Within PET-OMat-S (machine-learned potential), Cd5Hg3S4Se4 (space group No. 160) is found to have a volume of 28.3 Å³/atom.
Within MACE-MPA-0 (machine-learned potential), YLuAl2O6 (space group P-3m1) (-1% biaxial strain in the (10-10) plane) is found to have a volume of 11.6 Å³/atom.
Within MACE-MPA-0 (machine-learned potential), Ag4SrP2 (space group No. 166) is found to have a formation energy of -0.27 eV/atom.
Within HSE06@PBE, Mg4CdZnAs4 (space group Pm) is found to have a calculated smallest direct gap of 1.127 eV.
Within DFT-PBEsol, AuAgI2 (space group No. 160) is found to have a lattice constant a of 4.542 Å, a lattice constant c of 22.09 Å, a density of 7.050 g/cm³ and a mean distance to the nearest neighbour of 2.769 Å.
Zr2Te3 (space group No. 148) (+1.5% uniaxial strain along [0001]) was studied in r²SCAN+SOC, where its density of states within about 0.2 eV of the Fermi level equals 0.430 states/eV per atom.
Within DFT-PBEsol, HfTe2 (space group No. 164) (remark: doubtful) is found to have a mean Fermi velocity of 5.214 10⁵ m/s.
GaAlPSb (space group R3m) was studied in DFT-PBE, where its lowest optical phonon at the zone centre (negative if imaginary) equals -53.11 cm⁻¹.
Within DFT (LDA), ScIn3Ga2As6 (space group No. 8) (remark: doubtful: it includes the strain energy of another functional's geometry) is found to have a formation energy of -0.31 eV/atom.
Within PBE+D3(BJ), InTe (space group No. 12) (remark: without LO-TO splitting) is found to have a highest zone-center phonon of 183 cm-1.
Within DFT-PBEsol, B2 SiRu (remark: without LO-TO splitting) is found to have a highest zone-center phonon of 242 cm-1.
CdHgZnTe3 (space group P3m1) was studied in PBE+D3(BJ), where its electron effective mass equals 0.03 m_e.
A 2D sheet of TaSe2 (-1.2% biaxial strain in its plane) was studied in DFT-PBE, where its mean distance to the nearest neighbour equals 2.604 Å, its height between the outermost atoms equals 3.381 Å, its shortest distance from Se to its first shell of neighbours equals 2.604 Å and its longest distance from Se to its first shell of neighbours equals 2.604 Å.
When unstrained MnO2 (P42/mnm) is measured, the ordered moment is 2.34 μB (for Mn). Within DFT-PBEsol, beta-MnO2 (space group P42/mnm) (+4.5% shear strain between [100] and [001]) is found to have a density of states within about 0.2 eV of the Fermi level of 0.250 states/eV per atom, a largest spin moment on one atom of 2.422 μB, an energy relative to the unstrained cell of 8.787 meV/atom and a shear stress of 6.896 GPa.
TiMo3N4 (space group No. 10) was studied in DFT-r2SCAN, where its formation energy equals -0.85 eV/atom.
RuFe2Pd (space group P4/mmm) was studied in PET-OMat-S (machine-learned potential), where its volume equals 13.7 Å³/atom.
RbCr4F13 (space group No. 82) was studied in PBE+U, where its magnetic moment equals 0.67 μB/atom.
Y3Si6N11 (space group No. 100) (at 1.5 GPa) was studied in DFT-PBE, where its hole mass (harmonic mean over directions) equals 1.574 m_e.
HfVCN (space group No. 156) was studied in SevenNet-l3i5 (machine-learned potential), where its elastic constant C44 equals 102.9 GPa, its Poisson's ratio (Hill average) equals 0.324, its longitudinal speed of sound in a polycrystal equals 6.659 km/s, its transverse speed of sound in a polycrystal equals 3.396 km/s and its elastic Debye temperature equals 516.4 K.
Hf2Ni (space group No. 140) was studied in TPSS, where its density of states within about 0.2 eV of the Fermi level equals 0.922 states/eV per atom.
LaLuAl2O6 (space group R32) (+3% biaxial strain in the (0001) plane) was studied in WC, where its calculated smallest direct gap equals 4.557 eV.
Ti2MoRu (space group No. 123) was studied in DFT-PBE, where its density of states within about 0.2 eV of the Fermi level equals 0.739 states/eV per atom and its mean Fermi velocity equals 5.229 10⁵ m/s.
Within DFT-PBE, Pb2HfTiO6 (space group No. 99) (-1% biaxial strain in the (001) plane) is found to have a hole mass (harmonic mean over directions) of 0.549 m_e, an energy relative to the unstrained cell of 1.422 meV/atom and a mean in-plane stress, positive in tension of -1.521 GPa.
Within DFT-PBEsol, rhombohedral BiFeO3 (-1% uniaxial strain along [0001]) is found to have a calculated smallest direct gap of 0.809 eV.